We ran DFT-LDA on BPSe4 (I-4) (remark: without LO-TO splitting) and found that its top zone-centre optical mode is 614 1/cm. We ran DFT (PBEsol) on AlB2-type TaB2 (P6/mmm, #191) (-3% biaxial strain in the (11-20) plane, other dimensions held) (remark: without LO-TO splitting) and found that its top zone-centre optical mode is 920 1/cm. We ran DFT (PBE) on rock-salt HfC (at 12 GPa) (remark: without LO-TO splitting) and found that its top zone-centre optical mode is 469 1/cm. When CdCl2-type CdBr2 is calculated with rev-vdW-DF2 (remark: without LO-TO splitting), the top zone-centre optical mode is 159 1/cm. When tetragonal intermetallic TiTaW2 (P4mm, #99) is calculated with SevenNet-0 (machine-learned potential) (remark: without LO-TO splitting), the top zone-centre optical mode is 217 1/cm. When NaTlO2 (R-3m) (-2% biaxial strain in the (0001) plane) is calculated with DFT (PBEsol) (remark: without LO-TO splitting), the top zone-centre optical mode is 438 1/cm. We ran DFT (PBEsol) on hexagonal La2O3 (P-3m1) (at 2 GPa) (remark: without LO-TO splitting) and found that its top zone-centre optical mode is 445 1/cm. In experiments on La2O3 (P-3m1) at ambient pressure, the highest zone-centre phonon is 408 cm⁻¹ (single crystal, Raman spectroscopy). We ran PET-OMAD-S (machine-learned potential) on WSi3C4 (P3m1) (remark: without LO-TO splitting) and found that its top zone-centre optical mode is 845 1/cm. We ran DFT (PBEsol) on rhombohedral NaNCO (R3m, #160) (-1.5% biaxial strain in the (0001) plane) (remark: without LO-TO splitting) and found that its top zone-centre optical mode is 2276 1/cm. We ran r2SCAN meta-GGA on NaCl-type YS (+2% uniaxial strain along [110], other dimensions held) (remark: without LO-TO splitting) and found that its top zone-centre optical mode is 291 1/cm. When α-Mg is calculated with MEAM (force field) (remark: without LO-TO splitting), the top zone-centre optical mode is 248 1/cm. In the lab, Mg (P63/mmc) shows a highest zone-centre phonon of 7.23 THz, or 241 cm⁻¹ (hcp, 290 K, Γ3+ mode, from force-constant fit to measured phonon data). When trigonal hafnium molybdenum nitride (HfMoN) (P3m1, #156) is calculated with DFT (PBEsol) (remark: without LO-TO splitting), the top zone-centre optical mode is 572 1/cm. We ran PET-OMAD-S (machine-learned potential) on hexagonal Nb2BAs (P63/mmc, #194) (remark: without LO-TO splitting) and found that its top zone-centre optical mode is 611 1/cm. When B2 RhAl is calculated with DFT (PBEsol) (remark: without LO-TO splitting), the top zone-centre optical mode is 290 1/cm. When hcp Lu is calculated with DFT (PBEsol) (remark: without LO-TO splitting), the top zone-centre optical mode is 127 1/cm. We ran PET-OMAD-S (machine-learned potential) on rock-salt TaC (Fm-3m) (at 2 GPa) (remark: without LO-TO splitting) and found that its top zone-centre optical mode is 570 1/cm.